Within HSE06 hybrid DFT, As1 C2 Cr4 Ge1 (P-6m2) is found to have a density of states within about 0.4 eV of the Fermi level of 0.215 states/eV per atom, a spin polarisation near the Fermi level of -2.59 % and a largest spin moment on one atom of 2.841 μB.
Within AM05, Co-site Al in C1 Co1 La2 Mg1 (P4/mmm) (1 out of 6) (remark: doubtful: it includes the strain energy of another functional's geometry) is found to have a substitution energy of 0.05 eV.
Within rVV10, Hf1 Se1 Te1 (P1) (remark: doubtful: it relaxed to a cell whose proportions differ from the given one's by over 8%) is found to have a density of states within about 0.4 eV of the Fermi level of 0.218 states/eV per atom.
In4AlP4As (I-4m2) was studied in HSE06 hybrid DFT, where its calculated band gap equals 1.57 eV.
Ir1 Rh2 S8 (P-1) was studied in PET-MAD-S 1.6 (machine-learned potential), where its transverse speed of sound in a polycrystal equals 3.213 km/s and its elastic Debye temperature equals 415.9 K.
Mg1 Pb3 S4 (R-3m) was studied in OFR2, where its calculated band gap equals 0.51 eV.
Within HSE06 hybrid DFT, Co1 Cu5 Ti6(010) surface (Cmm2) (19.4 Å slab) is found to have a density of states within about 0.2 eV of the Fermi level of 0.470 states/eV per atom.
Al-site Ti (site 1 of 2) in Al1 Ba2 O6 Ta1 (R-3m) (1 out of 4) was studied in HSE06 hybrid DFT, where its calculated widest gap near the Fermi level equals 3.313 eV, its calculated gap between filled and empty levels equals 0.000 eV, its net spin moment of the cell equals 1 μB and its largest spin moment on one atom equals 0.646 μB.
Ge substituting for P (site 2 of 2) in La4P3Sb (Pmmm) (1 in 12) was studied in WC (remark: doubtful: it includes the strain energy of another functional's geometry), where its substitution energy equals 1.90 eV.
Al1 Hf1 Ni1(10-10) surface (P-62m) (5.9 Å slab) was studied in r2SCAN meta-GGA, where its surface energy equals 2.45 J/m2.
Within HSE06 hybrid DFT, Al5 Ta1 Ti4(110) surface (P4/mmm) (5.9 Å slab) (remark: doubtful: it includes the strain energy of another functional's geometry) is found to have a surface energy of 1.97 J/m2.
Sr-site Sc in O2 Sr1 (Cmcm) (1 out of 16) was studied in DFT (PBEsol), where its lattice constant a equals 5.162 Å, its lattice constant b equals 7.819 Å, its lattice constant c equals 4.835 Å, its mean distance from the doped site to its 8 nearest neighbours equals 2.291 Å and its change in volume per atom equals -4.458 %.
Within r²SCAN+SOC, Sr-site Zr in Ba4 Ca3 Sr1 (P4/mmm) (1 out of 4) is found to have a density of states within about 0.4 eV of the Fermi level of 1.531 states/eV per atom.
Zn substituting for Ga (site 1 of 3) in InGa3S4 (R3m) (1 in 12) was studied in r²SCAN+rVV10 (remark: doubtful: it includes the strain energy of another functional's geometry), where its substitution energy equals 0.85 eV.
PtAu3 (P-6m2) was studied in HSE06 hybrid DFT (remark: doubtful), where its density of states within about 0.4 eV of the Fermi level equals 0.343 states/eV per atom.
B2 Mg1 N6 Zn5 (I4/mmm) was studied in DFT-LDA (remark: doubtful: it includes the strain energy of another functional's geometry), where its formation energy equals -0.34 eV/atom.
Within DFT (PBEsol), a neutral missing Li atom (site 2 of 2) in Ge1 Li2 Mg1 Te4 (I-4) (32-atom host supercell) is found to have a calculated widest gap near the Fermi level of 0.995 eV and a calculated gap between filled and empty levels of 0.000 eV.
Within DFT (PBEsol), K1 Se2 V1 (P6<sub>3</sub>/mmc) is found to have a calculated band gap of 0.42 eV.
Within DFT (PBEsol), the (100) surface of Sn2Te5 (C2/m) (17.5 Å film) is found to have a surface energy of 0.14 J/m2.
Within r2SCAN meta-GGA, Ir3 W1(111) surface (Pm-3m) (6.7 Å slab) is found to have a density of states within about 0.2 eV of the Fermi level of 0.641 states/eV per atom.
B3 N2 P1(100) surface (I-4m2) (6.9 Å slab) was studied in r2SCAN meta-GGA, where its surface energy equals 1.30 J/m2.
In1 Se1 Tl1(100) surface (C2/m) (10.8 Å slab) was studied in HSE06 hybrid DFT, where its calculated band gap equals 0.56 eV.
Within DFT (PBEsol), W substituting for Nb (site 1 of 3) in TiNb7 (I4/mmm) (1 in 28) is found to have a substitution energy of -0.11 eV.
Within r2SCAN meta-GGA, Ga1 O4 Sc1 Zn1 (Imma) is found to have a lattice constant a of 5.967 Å, a lattice constant b of 6.118 Å and a lattice constant c of 8.510 Å.
Y4HfZr2O12 (P-1) was studied in DFT (PBEsol), where its mean electron effective mass equals 1.83 m_e.
Within DFT-LDA, a neutral missing Ba atom in cubic double perovskite Ba<sub>2</sub>LuBiO<sub>6</sub> (30-atom host supercell) (remark: doubtful) is found to have a calculated widest gap near the Fermi level of 1.766 eV.
Within HSE06 hybrid DFT, a film with its surfaces parallel to the (0001) planes of Fe7 Ni2 (≈7-Å-thick layer, film plane {111} in the underlying cubic frame, outermost Fe exchanged for Co) is found to have a calculated band gap of 0.00 eV.
Within DFT (PBEsol), Fe2 Mn1 Ni3 Pd3 (R32) is found to have a density of states within about 0.4 eV of the Fermi level of 0.872 states/eV per atom, a spin polarisation near the Fermi level of -31.90 %, a largest spin moment on one atom of 3.455 μB and an energy of mixing from FePdNi and MnPdNi in the P-6m2 structure of -8.448 meV/atom.
Bi1 Ir1 Se1 (P2<sub>1</sub>/c) was studied in PET-MAD-S 1.6 (machine-learned potential) (remark: without LO-TO splitting), where its highest zone-center phonon frequency equals 224 cm-1.
Within DFT (PBEsol), Au1 Cu3 (Pmmm) is found to have a volume of 12.8 Å³/atom. As measured, Au1 Cu3 (Pm-3m) has a volume of 13.08 Å³/atom (diffraction).
L12 VPd<sub>3</sub> was studied in r2SCAN meta-GGA, where its net magnetic moment equals 0.38 μB/atom.
As1 Fr3 (P6<sub>3</sub>/mmc) was studied in PET-MAD-S 1.6 (machine-learned potential), where its elastic constant C11 equals 9.49 GPa, its elastic constant C12 equals 26.72 GPa, its elastic constant C13 equals 7.26 GPa, its elastic constant C33 equals 38.92 GPa and its elastic constant C44 equals 3.73 GPa.